Simulation summary

Formula  Symmetry  System  expt.  Theory  Result
α-Zn2V2O7  -  at p = 4.5 GPa  Zn2V2O7 (C2/m) at ambient pressure: volume 12.71 Å³/atom (diffraction)  r²SCAN  atomic volume 11.7 Å3/atom
AuSi4P2  C2/m  -  -  PET-OMat-S (machine-learned potential)  ΔE_f 0.08 eV/atom